DFT results

[MACE-MPA-0 (machine-learned potential)] tetragonal Al2IrRh (P4/mmm): volume = 13.6 Å³/atom
[PBEsol+D3] willemite-II trisilicon tetranitride: volume = 9.6 Å³/atom; vs experiment: Si3N4 (P63/m): volume = 10.40 Å³/atom (295 K, diffraction)
[GFN1-xTB (tight binding)] spinel magnesium gallium oxide: volume = 11.0 Å³/atom
[r2SCAN] rhombohedral Al3Sc4N7 (R-3m), ordered, space group R-3m, 14% unlike pairs: volume = 10.1 Å³/atom